Relaxed structures from a DFT study of interstitial Zn in AlN (P63mc)

They can include metastable forms and reference structures, such as a clean host or a free molecule. Learned potentials proposed many of the starting structures, and made any amorphous part.

A periodic cell (Al32N32Zn, charge -2), relaxed in r2SCAN with forces of up to 0.14 eV/Å left:
65
Lattice="7.7677 2.6908 -4.9791 -1.5535 8.0724 -4.9791 7.7677 2.6908 4.9791" pbc="T T T"
N 4.638 9.84 -7.966
N 7.835 9.695 -7.888
Al 6.203 8.92 -7.423
N 7.756 6.509 -5.989
N 4.645 6.261 -5.557
N 10.97 11.66 -5.551
N 3.087 8.923 -5.548
N 6.19 8.915 -5.539
N 9.398 8.89 -5.524
Al 3.072 7.148 -4.958
Al 6.27 7.071 -4.995
Al 9.242 7.061 -4.981
Al 7.803 9.722 -4.988
Al 10.89 9.864 -4.958
Al -0.162 7.398 -4.877
Al 4.634 9.75 -4.938
Al 12.56 12.694 -4.938
Zn 7.853 4.15 -3.936
N 1.678 4.473 -3.169
N 13.85 9.885 -3.162
N 4.718 4.43 -3.065
N 10.848 4.406 -3.055
N 3.125 7.133 -3.06
N 6.218 7.143 -3.065
N 12.314 7.19 -3.108
N 4.655 9.771 -3.09
N 7.757 9.752 -3.136
N 10.836 9.845 -3.062
N 9.288 7.144 -3.041
Al 3.128 3.547 -2.505
Al 4.682 6.239 -2.506
Al 7.75 6.204 -2.45
Al 10.829 6.231 -2.493
Al 3.13 8.918 -2.459
Al 6.22 8.939 -2.48
Al 12.385 8.953 -2.48
Al 10.864 11.617 -2.461
Al 1.625 6.174 -2.431
Al 9.285 8.948 -2.445
Al 9.377 3.41 -2.295
Al 6.131 3.48 -2.228
N 7.751 4.371 -2.048
N 1.708 0.889 -0.99
Al 0.043 1.911 -1.021
N 13.882 6.276 -0.869
N 3.069 3.545 -0.603
N 4.65 6.251 -0.619
N 10.883 6.27 -0.616
N 6.219 8.979 -0.612
N 9.27 9.024 -0.561
N 9.466 3.483 -0.352
N 7.762 6.369 -0.416
N 6.069 3.492 -0.331
Al 7.764 4.457 -0.16
Al 3.05 1.744 -0.042
Al 4.552 4.489 0.021
Al 10.992 4.493 -0.012
Al 6.158 7.223 -0.04
Al 9.358 7.237 -0.041
Al 12.477 7.153 -0.033
N 10.986 4.508 1.829
N 7.754 4.488 1.9
Al 7.759 6.429 2.124
Al 6.103 3.525 2.246
Al 9.434 3.514 2.155

A periodic cell (Al32N32Zn, charge -2, atomic moments summing to 0.8 μB), relaxed in r2SCAN:
65
Lattice="7.7677 2.6908 -4.9791 -1.5535 8.0724 -4.9791 7.7677 2.6908 4.9791" pbc="T T T"
N 4.641 9.848 -7.984
N 7.815 9.79 -7.97
Al 3.089 8.944 -7.432
Al 6.206 8.949 -7.45
N 7.734 6.405 -5.928
N 4.645 6.259 -5.556
N 6.199 8.909 -5.569
N 3.046 8.93 -5.544
N 9.37 8.865 -5.541
N 10.966 11.629 -5.539
Al 4.751 4.455 -4.994
Al 9.233 7.01 -4.961
Al 6.26 7.068 -4.993
Al 3.084 7.158 -4.957
Al -0.063 7.294 -4.96
Al 4.622 9.747 -4.982
Al 7.797 9.715 -4.99
Al 10.873 9.84 -4.957
Al 12.511 12.683 -4.956
Zn 7.888 4.36 -3.9
N 1.639 4.484 -3.133
N 3.123 7.137 -3.059
N 6.231 7.139 -3.052
N 12.315 7.216 -3.14
N 4.679 9.744 -3.135
N 7.766 9.729 -3.145
N 10.84 9.855 -3.06
N 13.868 9.896 -3.139
N 4.674 4.443 -3.047
N 10.938 4.439 -2.991
N 9.299 7.152 -3.014
Al 3.107 3.549 -2.487
Al 4.676 6.24 -2.5
Al 10.861 6.252 -2.469
Al 6.223 8.942 -2.487
Al 9.305 8.949 -2.454
Al 12.391 8.961 -2.479
Al 1.601 6.207 -2.449
Al 3.167 8.921 -2.447
Al 6.174 3.534 -2.323
Al 9.425 3.499 -2.303
Al 7.766 6.286 -2.332
N 7.794 4.434 -2.028
N 1.677 0.798 -1.001
Al -0.017 1.768 -1.031
N 13.823 6.202 -0.962
N 3.059 3.531 -0.599
N 4.649 6.257 -0.615
N 10.891 6.28 -0.589
N 6.214 8.993 -0.6
N 9.298 8.996 -0.565
N 6.084 3.495 -0.367
N 7.757 6.392 -0.381
N 9.471 3.473 -0.349
Al 7.768 4.456 -0.152
Al 2.95 1.743 0.019
Al 4.549 4.478 -0.01
Al 10.997 4.493 -0.01
Al 6.144 7.229 -0.011
Al 9.374 7.223 -0.003
N 10.969 4.511 1.836
N 7.752 4.467 1.89
Al 9.434 3.495 2.138
Al 6.079 3.502 2.166
Al 7.749 6.394 2.182

A periodic cell (Al32N32Zn, charge -3, atomic moments summing to 0.4 μB), relaxed in r2SCAN with forces of up to 0.12 eV/Å left:
65
Lattice="7.7677 2.6908 -4.9791 -1.5535 8.0724 -4.9791 7.7677 2.6908 4.9791" pbc="T T T"
N 4.648 9.871 -8.009
Al 3.082 8.951 -7.44
Al 6.191 8.983 -7.346
N 7.803 9.864 -7.013
N 3.023 8.93 -5.552
N 4.536 6.29 -5.512
N 7.704 6.255 -5.548
N 10.856 11.745 -5.525
N 6.059 8.922 -5.361
N 9.448 8.898 -5.296
Al 7.734 9.887 -5.144
Al 7.774 4.434 -4.977
Al 6.123 7.104 -4.978
Al 9.326 7.054 -5.013
Al 4.517 9.887 -4.993
Al 10.991 9.929 -5.018
Al 12.489 12.577 -4.972
Al 4.594 4.528 -4.928
Al 2.773 7.128 -4.86
Zn 0.25 7.027 -3.928
N 9.304 7.059 -3.171
N 10.953 9.943 -3.169
N 6.24 7.09 -3.131
N 7.682 9.91 -3.118
N 4.519 9.978 -3.144
N 4.659 4.491 -3.027
N 7.773 4.477 -3.038
N 10.835 4.505 -2.982
N 12.364 7.213 -3.025
N 13.937 9.889 -2.98
N 1.581 4.395 -2.892
Al 9.388 8.926 -2.941
N 3.257 7.229 -2.835
Al 6.028 8.921 -2.829
Al 6.211 3.59 -2.48
Al 7.78 6.3 -2.47
Al 3.143 3.541 -2.409
Al -0.04 3.603 -2.44
Al 4.75 6.28 -2.392
Al 10.824 6.312 -2.425
Al 3.096 9.016 -2.419
Al 12.362 9.003 -2.422
Al 9.31 3.628 -2.317
Al 1.704 6.237 -2.341
N 9.362 8.921 -1.129
N 5.978 8.921 -0.983
Al 7.683 9.849 -1.05
N 1.473 1.049 -0.916
N 6.186 3.608 -0.598
N 13.933 6.31 -0.554
N 7.762 6.362 -0.576
N 3.15 3.507 -0.529
N 4.764 6.273 -0.512
N 10.807 6.371 -0.532
N 9.284 3.754 -0.376
Al 2.994 1.644 0.049
Al 7.678 4.596 0.005
Al 10.888 4.597 0.028
Al 6.289 7.361 0.05
Al 4.643 4.494 0.06
Al 9.225 7.445 0.079
N 10.931 4.515 1.877
N 7.623 4.56 1.857
Al 9.267 3.744 2.208
Al 6.147 3.632 2.52

A periodic cell (Al32N32Zn), relaxed in r2SCAN with forces of up to 0.12 eV/Å left:
65
Lattice="7.7677 2.6908 -4.9791 -1.5535 8.0724 -4.9791 7.7677 2.6908 4.9791" pbc="T T T"
N 4.667 9.9 -8.052
N 7.785 9.872 -8.048
Al 6.209 8.978 -7.475
N 7.753 6.372 -5.848
N 4.667 6.244 -5.562
N 3.105 8.917 -5.582
N 6.212 8.939 -5.585
N 9.346 8.911 -5.577
N 10.911 11.623 -5.576
Al 3.114 7.141 -4.984
Al 6.25 7.115 -5.02
Al 9.265 7.098 -5.019
Al 7.789 9.74 -4.961
Al 4.643 9.753 -4.96
Al 10.87 9.839 -4.984
Al 12.442 12.602 -5.019
Zn 7.802 4.412 -3.883
N 4.704 4.44 -3.073
N 10.854 4.423 -3.069
N 1.628 4.501 -3.11
N 3.12 7.138 -3.088
N 6.248 7.114 -3.075
N 9.269 7.107 -3.074
N 12.322 7.193 -3.109
N 4.66 9.746 -3.11
N 7.769 9.737 -3.111
N 10.855 9.847 -3.088
N 13.889 9.903 -3.108
Al 3.118 3.566 -2.492
Al 4.673 6.241 -2.513
Al 10.838 6.235 -2.496
Al 1.58 6.252 -2.489
Al 3.118 8.915 -2.489
Al 6.214 8.924 -2.491
Al 9.327 8.921 -2.493
Al 12.4 8.955 -2.48
Al 10.893 11.633 -2.493
Al 6.122 3.517 -2.243
Al 9.428 3.498 -2.235
Al 7.758 6.345 -2.25
N 7.777 4.449 -2.061
Al 0.001 1.76 -1.023
N 1.676 0.8 -0.884
N 13.861 6.198 -0.877
N 3.067 3.538 -0.599
N 4.653 6.254 -0.618
N 10.872 6.253 -0.605
N 6.212 8.986 -0.598
N 9.338 8.953 -0.603
N 7.756 6.384 -0.352
N 6.092 3.5 -0.347
N 9.441 3.49 -0.34
Al 7.763 4.459 -0.119
Al 3.072 1.731 -0.048
Al 4.556 4.485 0.017
Al 10.97 4.486 0.019
Al 12.471 7.129 -0.042
Al 6.138 7.222 0.017
Al 9.381 7.203 0.019
Al 7.779 9.888 -0.048
N 7.762 4.459 1.945
N 10.963 4.505 1.868
Al 6.085 3.496 2.227
Al 9.445 3.488 2.221
Al 7.756 6.391 2.234

A periodic cell (Al32N32Zn, charge -4), relaxed in r2SCAN with forces of up to 0.14 eV/Å left:
65
Lattice="7.7677 2.6908 -4.9791 -1.5535 8.0724 -4.9791 7.7677 2.6908 4.9791" pbc="T T T"
N 4.673 9.866 -8.021
Al 6.223 8.959 -7.363
N 7.823 9.833 -7.012
N 3.033 8.927 -5.567
N 4.518 6.295 -5.494
N 7.686 6.25 -5.524
N 10.858 11.746 -5.522
N 6.055 8.924 -5.364
N 9.46 8.889 -5.284
Al 7.736 9.885 -5.156
Al 7.769 4.432 -4.983
Al 9.337 7.033 -5.027
Al 6.11 7.108 -4.975
Al 4.511 9.888 -5
Al 11.005 9.925 -5.028
Al 12.475 12.582 -4.983
Al 4.572 4.536 -4.909
Al 2.739 7.134 -4.86
Zn 0.299 7.008 -3.953
N 9.301 7.061 -3.179
N 10.964 9.942 -3.179
N 4.511 9.979 -3.151
N 6.235 7.1 -3.126
N 7.675 9.92 -3.149
N 4.657 4.487 -3.009
N 7.774 4.475 -3.042
N 12.357 7.218 -3.015
Al 9.383 8.934 -2.975
N 10.858 4.537 -2.931
N 13.929 9.858 -2.935
N 1.587 4.336 -2.809
N 3.254 7.222 -2.808
Al 6.033 8.935 -2.836
Al 6.217 3.586 -2.482
Al 7.782 6.304 -2.47
Al 10.859 11.636 -2.47
Al 3.152 3.504 -2.37
Al -0.045 3.577 -2.414
Al 9.336 3.585 -2.384
Al 4.757 6.282 -2.37
Al 10.813 6.331 -2.405
Al 3.095 9.015 -2.412
Al 12.354 8.999 -2.406
Al 1.704 6.192 -2.349
N 9.347 8.956 -1.168
Al 7.689 9.91 -1.064
N 1.44 1.098 -0.994
N 5.982 8.965 -0.994
N 6.185 3.606 -0.605
N 13.916 6.317 -0.551
N 7.768 6.365 -0.588
N 3.167 3.469 -0.494
N 4.793 6.286 -0.494
N 10.79 6.396 -0.515
N 9.281 3.749 -0.387
Al 7.675 4.604 -0.02
Al 10.881 4.61 0.003
Al 2.954 1.529 0.098
Al 4.644 4.494 0.07
Al 6.364 7.437 0.095
Al 9.173 7.518 0.121
N 7.597 4.559 1.827
N 10.948 4.505 1.852
Al 9.259 3.761 2.145
Al 6.137 3.633 2.517

A periodic cell (Al78N78Zn, charge -2, atomic moments summing to 0.8 μB), relaxed in r2SCAN with forces of up to 0.11 eV/Å left:
157
Lattice="10.8748 2.6908 4.9791 6.2141 5.3816 -9.9581 -1.5535 8.0724 9.9581" pbc="T T T"
Al 7.872 6.229 -7.255
N 6.24 7.163 -6.991
N 10.942 6.272 -5.518
N 4.527 6.21 -5.389
N 7.922 6.198 -5.348
Al 6.22 7.179 -5.101
Al 12.485 7.194 -4.96
Al 4.647 4.447 -4.92
Al 9.399 7.181 -4.903
N 6.211 7.183 -3.117
N 12.441 7.184 -3.053
N 10.88 9.886 -3.07
N 7.772 4.441 -3.017
N 4.669 4.455 -3.035
N 9.365 7.199 -3.012
N 15.536 7.17 -3.029
N 7.796 9.89 -3.024
N 13.981 9.856 -3.046
Al 7.758 6.287 -2.565
Al 3.107 3.573 -2.484
Al 6.206 3.557 -2.47
Al 4.671 6.278 -2.522
Al 10.897 6.282 -2.468
Al 13.998 6.273 -2.499
Al 6.218 8.967 -2.518
Al 9.336 8.998 -2.465
Al 12.426 8.99 -2.481
Al 15.491 8.942 -2.319
N 7.746 6.293 -0.658
N 3.092 3.571 -0.591
N 6.19 3.565 -0.588
N 4.663 6.265 -0.6
N 10.881 6.279 -0.562
N 13.988 6.261 -0.62
N 6.214 8.979 -0.595
N 9.313 9.004 -0.584
N 12.392 8.995 -0.589
N 4.674 11.681 -0.59
N 10.859 11.673 -0.563
N 13.974 11.664 -0.55
N 7.736 11.69 -0.541
Al 7.721 4.511 -0.081
Al 9.279 7.201 -0.081
Al 12.47 7.2 -0.053
Al 4.635 4.469 -0.001
Al 10.878 4.48 -0.017
Al 3.11 7.152 -0.004
Al 6.204 7.183 -0.025
Al 4.673 9.895 -0.002
Al 7.751 9.895 0.012
Al 10.855 9.877 0.028
Al 9.293 12.576 0.033
Al 12.415 12.56 0.029
Al 2.97 1.789 0.051
Al 13.931 9.871 0.077
Al 6.15 12.69 0.052
N 7.702 4.524 1.788
N 9.261 7.203 1.789
N 12.495 7.206 1.811
N 4.652 4.482 1.91
N 10.876 4.481 1.919
N 3.125 7.181 1.893
N 6.205 7.184 1.887
N 4.676 9.885 1.903
N 7.779 9.855 1.918
N 10.874 9.85 1.931
N 9.342 12.55 1.941
N 12.422 12.556 1.932
N 3.166 1.775 1.99
N 1.56 4.495 1.953
N 13.954 9.883 1.967
N 6.262 12.534 1.99
N 15.508 12.563 1.955
Al 10.875 6.417 2.25
Al 9.192 3.521 2.251
Al 3.106 3.576 2.53
Al 6.215 3.599 2.503
Al 1.584 6.281 2.487
Al 4.664 6.277 2.489
Al 7.761 6.281 2.458
Al 9.316 8.946 2.509
Al 12.43 8.949 2.537
Al 3.134 8.97 2.469
Al 6.218 8.973 2.492
Al 7.796 11.634 2.528
Al 10.883 11.646 2.522
Al 4.678 11.677 2.525
Al 13.974 11.665 2.539
Al 9.371 14.346 2.536
Al 12.457 14.352 2.529
Al 10.874 4.484 4.022
N 9.181 3.517 4.057
N 10.871 6.43 4.057
N 3.126 3.591 4.438
N 6.242 3.608 4.41
N 1.6 6.3 4.379
N 4.677 6.284 4.394
N 7.784 6.271 4.362
N 9.329 8.928 4.414
N 12.434 8.923 4.43
N 3.14 8.961 4.36
N 6.225 8.955 4.398
N 7.809 11.616 4.435
N 10.898 11.642 4.422
N 4.673 11.653 4.434
N 13.99 11.658 4.429
N 12.483 14.362 4.431
N 0.007 3.743 4.567
Al 1.596 9.868 4.914
Al 1.589 4.529 5.045
Al 4.69 4.494 4.992
Al 7.878 4.481 4.982
Al 9.385 7.074 4.981
Al 12.366 7.053 5.008
Al 3.13 7.187 4.992
Al 6.244 7.156 4.982
Al 7.791 9.826 4.995
Al 10.887 9.831 4.991
Al 4.673 9.852 4.989
Al 9.346 12.546 5.006
Al 12.449 12.567 5
Al 14.068 15.368 5.008
Al 6.255 12.5 5.052
Zn 10.975 4.419 6.101
N 0.004 7.097 6.778
N 1.623 9.893 6.775
N 3.107 7.185 6.899
N 6.229 7.158 6.886
N 9.334 7.172 6.905
N 4.666 9.842 6.886
N 7.766 9.855 6.896
N 10.884 9.861 6.897
N 12.431 12.545 6.897
N 9.328 12.553 6.916
Al 0.128 8.892 7.224
Al 1.545 6.293 7.521
Al 4.663 6.288 7.492
Al 7.79 6.265 7.498
Al 6.211 8.948 7.469
Al 3.1 8.977 7.508
Al 9.323 8.954 7.455
Al 7.774 11.643 7.488
Al 10.885 11.648 7.474
Al 10.886 6.331 7.638
N 0.15 8.889 9.019
N 9.306 8.969 9.335
N 3.078 8.988 9.41
N 6.187 8.958 9.359
N 10.879 11.648 9.385
N 7.764 11.659 9.393
Al 7.755 9.83 9.904
Al 10.882 9.812 9.896
Al 9.299 7.208 10.026
Al 4.638 9.86 9.984
N 7.774 9.799 11.767
N 4.697 9.87 11.885
Al 9.328 8.976 12.456

A periodic cell (Al32N32Zn, charge -2, net moment 2 μB), relaxed in HSE06 with forces of up to 0.11 eV/Å left:
65
Lattice="7.7677 2.6908 -4.9791 -1.5535 8.0724 -4.9791 7.7677 2.6908 4.9791" pbc="T T T"
N 4.644 9.849 -7.988
N 7.814 9.795 -7.972
Al 3.091 8.945 -7.434
Al 6.209 8.952 -7.447
N 7.734 6.404 -5.929
N 4.643 6.259 -5.56
N 6.198 8.904 -5.566
N 3.048 8.93 -5.545
N 9.371 8.863 -5.539
N 10.969 11.629 -5.538
Al 4.755 4.458 -4.998
Al 9.234 7.009 -4.964
Al 6.257 7.063 -4.995
Al 3.084 7.158 -4.96
Al -0.057 7.295 -4.96
Al 4.622 9.748 -4.984
Al 7.797 9.716 -4.994
Al 10.872 9.841 -4.963
Al 12.51 12.68 -4.96
Zn 7.887 4.363 -3.886
N 4.678 4.443 -3.051
N 1.64 4.484 -3.135
N 3.119 7.14 -3.061
N 6.232 7.134 -3.053
N 12.313 7.218 -3.145
N 4.681 9.744 -3.135
N 7.767 9.729 -3.145
N 10.838 9.857 -3.067
N 13.867 9.899 -3.142
N 10.934 4.435 -2.996
N 9.3 7.149 -3.016
Al 3.111 3.551 -2.489
Al 4.673 6.241 -2.504
Al 10.862 6.247 -2.47
Al 6.223 8.936 -2.488
Al 9.308 8.947 -2.456
Al 12.388 8.963 -2.482
Al 1.597 6.209 -2.447
Al 3.165 8.924 -2.446
Al 6.167 3.53 -2.313
Al 9.431 3.496 -2.287
Al 7.767 6.293 -2.321
N 7.792 4.435 -2.02
N 1.675 0.798 -1
Al -0.017 1.771 -1.027
N 13.826 6.201 -0.961
N 3.056 3.525 -0.6
N 4.65 6.256 -0.617
N 10.896 6.281 -0.588
N 6.219 8.998 -0.599
N 9.298 8.994 -0.567
N 6.086 3.496 -0.365
N 7.757 6.39 -0.376
N 9.468 3.474 -0.343
Al 7.768 4.456 -0.145
Al 2.953 1.739 0.017
Al 4.548 4.474 -0.016
Al 10.996 4.49 -0.016
Al 6.145 7.232 -0.015
Al 9.375 7.222 -0.005
N 10.967 4.51 1.832
N 7.747 4.468 1.9
Al 9.431 3.495 2.143
Al 6.073 3.5 2.17
Al 7.748 6.399 2.183

A periodic cell (Al32N32Zn, charge -3, net moment 1 μB), relaxed in HSE06 with forces of up to 0.17 eV/Å left:
65
Lattice="7.7677 2.6908 -4.9791 -1.5535 8.0724 -4.9791 7.7677 2.6908 4.9791" pbc="T T T"
N 4.657 9.872 -8.011
Al 3.089 8.953 -7.445
Al 6.189 8.978 -7.335
N 7.805 9.865 -7.006
N 3.025 8.927 -5.558
N 7.703 6.247 -5.544
N 4.532 6.293 -5.512
N 10.859 11.749 -5.524
N 6.061 8.921 -5.358
N 9.447 8.901 -5.289
Al 7.737 9.885 -5.137
Al 7.771 4.425 -4.979
Al 6.123 7.102 -4.982
Al 9.326 7.056 -5.02
Al 4.517 9.886 -4.997
Al 10.99 9.929 -5.023
Al 12.491 12.579 -4.974
Al 4.591 4.531 -4.931
Al 2.771 7.129 -4.861
Zn 0.256 7.019 -3.912
N 9.303 7.06 -3.175
N 10.952 9.942 -3.171
N 6.244 7.091 -3.135
N 7.675 9.916 -3.111
N 4.516 9.98 -3.148
N 4.655 4.493 -3.029
N 7.775 4.472 -3.04
N 10.833 4.502 -2.988
N 12.362 7.212 -3.029
N 13.937 9.889 -2.981
N 1.581 4.396 -2.892
Al 9.382 8.929 -2.938
N 3.264 7.229 -2.835
Al 6.023 8.92 -2.826
Al 6.209 3.592 -2.483
Al 7.781 6.296 -2.47
Al 3.14 3.541 -2.408
Al -0.037 3.605 -2.438
Al 4.753 6.281 -2.389
Al 10.822 6.31 -2.427
Al 3.095 9.014 -2.42
Al 12.364 9.001 -2.422
Al 9.311 3.632 -2.307
Al 1.718 6.233 -2.326
N 9.354 8.927 -1.13
N 5.974 8.917 -0.985
Al 7.673 9.851 -1.048
N 1.477 1.048 -0.913
N 6.186 3.608 -0.599
N 13.928 6.31 -0.556
N 7.761 6.366 -0.577
N 3.151 3.505 -0.527
N 4.765 6.271 -0.507
N 10.808 6.372 -0.535
N 9.282 3.751 -0.373
Al 3.001 1.647 0.043
Al 7.678 4.599 0.002
Al 10.886 4.598 0.024
Al 6.287 7.359 0.048
Al 4.643 4.493 0.056
Al 9.224 7.447 0.078
N 10.934 4.514 1.873
N 7.621 4.561 1.855
Al 9.267 3.752 2.212
Al 6.146 3.634 2.519

A periodic cell (Al32N32Zn, charge -2), relaxed in HSE06 with forces of up to 0.19 eV/Å left:
65
Lattice="7.7677 2.6908 -4.9791 -1.5535 8.0724 -4.9791 7.7677 2.6908 4.9791" pbc="T T T"
N 4.64 9.84 -7.968
N 7.839 9.697 -7.89
Al 6.208 8.923 -7.424
N 7.758 6.518 -5.989
N 4.643 6.263 -5.559
N 3.082 8.925 -5.546
N 6.189 8.914 -5.538
N 9.4 8.884 -5.521
N 10.969 11.654 -5.549
Al 3.07 7.148 -4.96
Al 6.267 7.07 -4.998
Al 9.247 7.056 -4.98
Al 7.805 9.72 -4.992
Al 10.891 9.86 -4.959
Al -0.161 7.398 -4.876
Al 4.632 9.751 -4.941
Al 12.556 12.694 -4.942
Zn 7.841 4.141 -3.922
N 1.681 4.472 -3.17
N 13.85 9.888 -3.166
N 4.719 4.434 -3.069
N 10.842 4.402 -3.058
N 3.125 7.135 -3.06
N 6.223 7.142 -3.068
N 12.312 7.192 -3.111
N 4.651 9.771 -3.092
N 7.756 9.753 -3.138
N 10.836 9.846 -3.063
N 9.284 7.144 -3.04
Al 3.132 3.546 -2.508
Al 4.684 6.242 -2.508
Al 10.828 6.228 -2.496
Al 3.125 8.92 -2.455
Al 6.218 8.937 -2.482
Al 12.385 8.955 -2.481
Al 10.867 11.619 -2.46
Al 1.625 6.174 -2.43
Al 7.749 6.204 -2.443
Al 9.286 8.948 -2.445
Al 9.386 3.403 -2.277
Al 6.121 3.477 -2.224
N 7.749 4.366 -2.043
N 1.702 0.89 -0.988
Al 0.043 1.924 -1.023
N 13.889 6.278 -0.871
N 3.071 3.544 -0.607
N 4.653 6.25 -0.619
N 10.888 6.272 -0.618
N 6.218 8.984 -0.615
N 9.273 9.02 -0.563
N 7.762 6.366 -0.412
N 6.074 3.494 -0.334
N 9.465 3.48 -0.347
Al 7.769 4.456 -0.155
Al 3.044 1.745 -0.042
Al 4.553 4.487 0.018
Al 10.992 4.492 -0.017
Al 6.16 7.227 -0.045
Al 9.36 7.234 -0.043
Al 12.483 7.154 -0.038
N 10.984 4.505 1.827
N 7.751 4.491 1.907
Al 7.76 6.434 2.127
Al 6.1 3.525 2.246
Al 9.43 3.517 2.161

A periodic cell (Al32N32Zn, charge -2, net moment 2 μB), relaxed in DD-RSH-CAM:
65
Lattice="7.7677 2.6908 -4.9791 -1.5535 8.0724 -4.9791 7.7677 2.6908 4.9791" pbc="T T T"
N 4.641 9.849 -7.986
N 7.815 9.794 -7.969
Al 3.092 8.943 -7.434
Al 6.207 8.952 -7.447
N 7.736 6.406 -5.934
N 4.644 6.258 -5.562
N 6.199 8.907 -5.566
N 3.048 8.93 -5.545
N 9.37 8.866 -5.54
N 10.964 11.627 -5.539
Al 4.756 4.457 -4.999
Al 9.236 7.01 -4.966
Al 6.26 7.062 -4.998
Al 3.085 7.158 -4.961
Al -0.063 7.292 -4.964
Al 4.621 9.747 -4.981
Al 7.799 9.718 -4.989
Al 10.873 9.839 -4.961
Al 12.508 12.676 -4.964
Zn 7.887 4.366 -3.895
N 1.638 4.486 -3.136
N 3.122 7.138 -3.061
N 6.231 7.137 -3.051
N 12.315 7.214 -3.143
N 4.678 9.746 -3.136
N 7.768 9.731 -3.143
N 10.841 9.855 -3.066
N 13.869 9.899 -3.142
N 4.675 4.443 -3.048
N 10.935 4.436 -2.992
N 9.299 7.153 -3.013
Al 3.109 3.551 -2.491
Al 4.676 6.24 -2.501
Al 10.861 6.249 -2.468
Al 6.222 8.939 -2.491
Al 9.31 8.948 -2.455
Al 12.39 8.962 -2.484
Al 1.598 6.209 -2.448
Al 3.165 8.923 -2.447
Al 6.166 3.53 -2.31
Al 9.429 3.496 -2.286
Al 7.767 6.296 -2.317
N 7.79 4.438 -2.025
N 1.67 0.801 -0.996
Al -0.022 1.774 -1.037
N 13.826 6.199 -0.963
N 3.06 3.53 -0.602
N 4.651 6.255 -0.613
N 10.894 6.279 -0.586
N 6.215 8.992 -0.603
N 9.299 8.995 -0.567
N 6.084 3.492 -0.371
N 9.469 3.473 -0.351
N 7.76 6.392 -0.38
Al 7.767 4.456 -0.156
Al 2.953 1.744 0.015
Al 4.552 4.473 -0.011
Al 10.994 4.488 -0.009
Al 6.147 7.229 -0.012
Al 9.375 7.223 -0.003
N 10.966 4.507 1.836
N 7.749 4.468 1.9
Al 6.074 3.499 2.176
Al 9.433 3.494 2.152
Al 7.749 6.4 2.184

A periodic cell (Al32N32Zn, charge -3, net moment 1 μB), relaxed in DD-RSH-CAM:
65
Lattice="7.7677 2.6908 -4.9791 -1.5535 8.0724 -4.9791 7.7677 2.6908 4.9791" pbc="T T T"
N 4.655 9.871 -8.011
Al 3.087 8.953 -7.447
Al 6.183 8.976 -7.326
N 7.799 9.867 -7.013
N 3.027 8.931 -5.559
N 4.539 6.288 -5.516
N 7.704 6.25 -5.54
N 10.857 11.747 -5.52
N 6.06 8.919 -5.362
N 9.445 8.901 -5.296
Al 7.734 9.887 -5.147
Al 7.775 4.427 -4.98
Al 6.123 7.101 -4.976
Al 9.327 7.058 -5.012
Al 4.519 9.885 -4.992
Al 10.988 9.926 -5.016
Al 12.491 12.579 -4.977
Al 4.593 4.528 -4.931
Al 2.777 7.125 -4.869
Zn 0.257 7.019 -3.923
N 9.306 7.064 -3.17
N 10.952 9.939 -3.168
N 6.24 7.092 -3.133
N 7.671 9.916 -3.112
N 4.516 9.976 -3.147
N 4.658 4.492 -3.027
N 7.773 4.474 -3.038
N 10.832 4.501 -2.987
N 12.366 7.211 -3.031
N 13.938 9.891 -2.98
N 1.58 4.387 -2.881
Al 9.382 8.931 -2.932
N 3.264 7.231 -2.825
Al 6.019 8.918 -2.822
Al 6.21 3.59 -2.479
Al 7.78 6.298 -2.474
Al 3.14 3.54 -2.407
Al -0.038 3.603 -2.434
Al 4.751 6.282 -2.388
Al 10.826 6.31 -2.43
Al 3.094 9.013 -2.416
Al 12.367 8.999 -2.426
Al 9.308 3.635 -2.305
Al 1.716 6.23 -2.329
N 9.341 8.935 -1.131
Al 7.666 9.858 -1.06
N 5.975 8.916 -0.986
N 1.479 1.051 -0.917
N 6.188 3.607 -0.596
N 13.933 6.309 -0.558
N 7.762 6.362 -0.581
N 3.152 3.51 -0.526
N 4.762 6.271 -0.507
N 10.811 6.371 -0.537
N 9.285 3.755 -0.379
Al 3.003 1.653 0.039
Al 7.682 4.597 0.004
Al 10.887 4.599 0.027
Al 6.288 7.354 0.043
Al 4.645 4.493 0.056
Al 9.225 7.448 0.076
N 10.933 4.515 1.874
N 7.624 4.561 1.855
Al 9.268 3.754 2.214
Al 6.147 3.632 2.515

A periodic cell (Al32N32Zn, charge -2), relaxed in DD-RSH-CAM:
65
Lattice="7.7677 2.6908 -4.9791 -1.5535 8.0724 -4.9791 7.7677 2.6908 4.9791" pbc="T T T"
N 4.635 9.842 -7.963
N 7.841 9.699 -7.884
Al 6.207 8.928 -7.423
N 7.758 6.516 -5.994
N 4.647 6.263 -5.563
N 10.966 11.654 -5.552
N 3.081 8.923 -5.546
N 6.189 8.917 -5.537
N 9.399 8.887 -5.52
Al 3.072 7.146 -4.961
Al 6.269 7.071 -5
Al 9.245 7.059 -4.984
Al 7.805 9.723 -4.986
Al 10.891 9.86 -4.96
Al -0.167 7.394 -4.88
Al 4.63 9.751 -4.939
Al 12.561 12.688 -4.944
Zn 7.833 4.131 -3.93
N 1.678 4.473 -3.171
N 13.852 9.892 -3.165
N 4.717 4.432 -3.066
N 10.847 4.406 -3.054
N 3.127 7.133 -3.06
N 6.22 7.142 -3.067
N 12.315 7.19 -3.111
N 4.652 9.773 -3.093
N 7.759 9.755 -3.135
N 10.838 9.846 -3.065
N 9.288 7.145 -3.04
Al 3.129 3.547 -2.51
Al 4.684 6.24 -2.506
Al 10.829 6.232 -2.492
Al 3.129 8.918 -2.458
Al 6.219 8.936 -2.485
Al 12.387 8.956 -2.484
Al 10.866 11.617 -2.461
Al 1.625 6.174 -2.429
Al 7.751 6.211 -2.44
Al 9.289 8.948 -2.446
Al 9.387 3.409 -2.277
Al 6.121 3.479 -2.218
N 7.749 4.372 -2.049
N 1.697 0.894 -0.985
Al 0.039 1.926 -1.027
N 13.888 6.276 -0.871
N 3.071 3.544 -0.607
N 4.653 6.248 -0.617
N 10.888 6.268 -0.614
N 6.217 8.974 -0.62
N 9.277 9.018 -0.565
N 9.463 3.481 -0.356
N 7.765 6.368 -0.415
N 6.071 3.492 -0.336
Al 7.766 4.457 -0.166
Al 3.043 1.745 -0.043
Al 4.553 4.484 0.021
Al 10.99 4.487 -0.011
Al 6.162 7.222 -0.041
Al 9.361 7.234 -0.04
Al 12.483 7.155 -0.039
N 10.981 4.504 1.83
N 7.752 4.492 1.911
Al 7.759 6.438 2.128
Al 9.431 3.515 2.17
Al 6.101 3.525 2.252
